First-principles data

At the PBE level, PbSi4C4Sn in P3m1 shows a volume of 15.1 Å³ per atom. According to WC, VHfCN in R3m (-0.5% biaxial strain parallel to (0001)) has a volume of 10.3 Å³ per atom. According to Stillinger-Weber (force field), CdHg4ZnTe6 in Cm has a volume of 32.8 Å³ per atom. At the GFN1-xTB (tight binding) level, AlB4As5 in R3m shows a volume of 14.6 Å³ per atom. According to PBE, In3Na5O4 in Pmm2 (-0.5% strain applied along the [010] axis) has a volume of 18.7 Å³ per atom. When CuAl (C2/m) is measured, the volume is 14.03 Å³/atom (diffraction). At the MACE-MPA-0 (machine-learned potential) level, CuAl in Pm-3m shows a volume of 13.2 Å³ per atom. As measured, AgF (Fm-3m) has a volume of 14.89 Å³/atom (diffraction). According to PBEsol, rock-salt silver monofluoride has a volume of 14.5 Å³ per atom. According to MACE-MPA-0 (machine-learned potential), Ta2NbC3 in Immm (-1.2% strain applied along the [100] axis) has a volume of 11.2 Å³ per atom. In the lab, unstrained MnCoP (Pnma) shows a volume of 11.63 Å³/atom (diffraction). According to MACE-MPA-0 (machine-learned potential), MnCoP in Pnma (-0.75% biaxial strain in the (001) plane) has a volume of 11.1 Å³ per atom. At the r2SCAN+rVV10 level, In3GaSe3S in P3m1 (+1.5% biaxial strain parallel to (0001)) shows a volume of 27.9 Å³ per atom. According to PBE+D4, AgCuCl2 in P3m1 (under an applied pressure of 6 GPa) has a volume of 19.0 Å³ per atom. At the MACE-MPA-0+D3(BJ) (machine-learned potential) level, SnSSe in I2_12_12_1 shows a volume of 27.9 Å³ per atom. At the LDA level, Si2C3 in I-4m2 (-2.4% uniaxial strain along [001]) shows a volume of 9.0 Å³ per atom. According to r2SCAN+rVV10, ordered In0.5Ga0.5Te in R-3m has a volume of 27.3 Å³ per atom. According to PET-OMAD-S (machine-learned potential), ScNbVMo in Pm (+2.25% strain applied along the [100] axis) has a volume of 16.5 Å³ per atom. In the lab, SiO2 (P3221) shows a volume of 12.56 Å³/atom (298 K, diffraction). According to PET-OMat-S (machine-learned potential), fluorite-type silicon dioxide has a volume of 8.0 Å³ per atom.